{"formula": "zinc blende Si0.5Ge0.5", "case": "(001) in-plane biaxial strain of -1.6%", "xc": "GW (G₀W₀@PBE)", "calculated band gap [eV]": 0.8, "measured": "Si0.5Ge0.5 (alloy, amorphous): optical gap = 1.43 eV (film, hydrogenated a-Si,Ge:H, about 50 at.% Ge, magnetron sputtered, Tauc plot)"}
{"formula": "monoclinic ordered GaP0.5Sb0.5", "sg": "Cm", "xc": "PET-OMat-S (machine-learned potential)", "volume [Å³/atom]": 21}
{"formula": "rhombohedral mercury(II) chloride (HgCl2)", "sg": "R-3m", "xc": "vdW-DF-C09", "calculated smallest direct gap [eV]": 2.423, "measured": "HgCl2 (Pnma): band gap = 4.4 eV"}
{"formula": "LiGaS2", "sg": "P21", "case": "+1.2% uniaxial strain along [100]", "xc": "HSE06@PBE", "calculated band gap [eV]": 3.5, "measured": "unstrained LiGaS2 (Pna21): band gap = 3.93 eV (300 K, optical absorption)"}
{"formula": "hexagonal Ta2NbN3", "sg": "P63/mmc", "xc": "PET-OMat-S (machine-learned potential)", "lowest optical phonon at the zone centre (negative if imaginary) [cm⁻¹]": 66.19}
{"formula": "monoclinic AlBP2", "sg": "C2/m", "case": "at 2 GPa", "xc": "LAK", "calculated band gap [eV]": 0.0}
{"formula": "anti-CdI2-type dititanium oxide", "case": "(0001) in-plane biaxial strain of +0.5%", "xc": "LDA", "volume [Å³/atom]": 12}
{"formula": "Pb3VMnO8", "sg": "R3m", "xc": "PBEsol", "largest spin moment on one atom [μB]": 1.562}
{"formula": "tetragonal IrAl2", "sg": "P4/mmm", "case": "(001) in-plane biaxial strain of +1%", "xc": "PBEsol", "density of states within about 0.2 eV of the Fermi level [states/eV per atom]": 0.314, "mean Fermi velocity [10⁵ m/s]": 8.609}
{"formula": "SiSn", "sg": "R3m", "case": "-0.75% uniaxial strain along [11-20]", "xc": "MACE-MPA-0 (machine-learned potential)", "volume [Å³/atom]": 27}
{"formula": "Ga2AlSb3", "sg": "P3m1", "case": "P3m1 order with 17% unlike pairs", "xc": "PBE+D4", "formation energy [eV/atom]": -0.1}
{"formula": "rutile germania", "case": "(001) in-plane biaxial strain of +1.2%", "xc": "HSE06@PBE", "calculated smallest direct gap [eV]": 3.300, "measured": "unstrained GeO2 (rutile, P42/mnm): band gap = 4.68 eV"}
{"formula": "cubic ordered Mg0.5Zn0.5Al2O4", "sg": "F-43m", "case": "(111) in-plane biaxial strain of +1.5%", "xc": "CHGNet 0.3.0 (machine-learned potential)", "energy relative to the unstrained cell [meV/atom]": 4.333, "mean in-plane stress, positive in tension [GPa]": 4.617}
{"formula": "rhombohedral NaScSe2", "sg": "R-3m", "xc": "PBEsol", "density [g/cm³]": 4.181, "mean distance to the nearest neighbour [Å]": 2.764, "lattice constant a [Å]": 3.883, "lattice constant c [Å]": 20.61, "mean distance from the Sc site to its 6 nearest neighbours [Å]": 2.699, "measured": "a = 3.919 Å (single crystal, single-crystal XRD)"}
{"formula": "trigonal ordered Sb2Se0.5S0.5", "sg": "P-3m1", "case": "using the Bi4SeS cell parameters", "xc": "r2SCAN+D3(BJ)", "mean distance to the nearest neighbour [Å]": 2.858, "mean distance from the Sb site to its 6 nearest neighbours [Å]": 3.146}
{"formula": "monoclinic ordered Ta0.5Nb0.5C", "sg": "C2/m", "case": "C2/m atomic arrangement", "xc": "PET-MAD-S 1.6 (machine-learned potential)", "transverse speed of sound in a polycrystal [km/s]": 3.453, "elastic Debye temperature [K]": 510.9}
{"formula": "Ni2In3", "sg": "P-3m1", "case": "at 8 GPa", "xc": "PBE", "density of states within about 0.2 eV of the Fermi level [states/eV per atom]": 0.310}
{"formula": "Sr2HfSnO6", "sg": "I4/m", "case": "+3% biaxial strain in the (001) plane, other dimensions held", "xc": "PET-OMat-S (machine-learned potential)", "energy relative to the unstrained cell [meV/atom]": 23.77, "mean in-plane stress, positive in tension [GPa]": 8.565}
{"formula": "orthorhombic La2YAl3O9", "sg": "Cmmm", "case": "(001) in-plane biaxial strain of +3%", "xc": "HSE06@PBE", "calculated smallest direct gap [eV]": 4.863}
{"formula": "B1 yttrium nitride", "xc": "PBE", "volume [Å³/atom]": 15, "measured": "volume = 14.50 Å³/atom (diffraction)"}
{"formula": "monoclinic ordered Si0.75Ge0.25O2", "sg": "C2", "case": "+3.38% shear, axes [010] and [001]", "xc": "rigid-ion Morse (force field)", "energy relative to the unstrained cell [meV/atom]": 3.111, "shear stress [GPa]": 2.034}
{"formula": "defect chalcopyrite CdGa2S4", "sg": "I-4", "case": "-3% uniaxial strain along [100]", "xc": "PBEsol", "volume [Å³/atom]": 22, "measured": "unstrained CdGa2S4 (I-4): volume = 22.37 Å³/atom (diffraction)"}
{"formula": "trigonal CdGa2SnO6", "sg": "P-3m1", "case": "(0001) in-plane biaxial strain of -2%", "xc": "PBE+D3(BJ)", "strain normal to the (0001) plane [%]": 4.048}
{"formula": "wurtzite gallium arsenide", "case": "(0001) in-plane biaxial strain of +1.2%", "xc": "r2SCAN", "energy relative to the unstrained cell [meV/atom]": 3.518, "mean in-plane stress, positive in tension [GPa]": 2.021}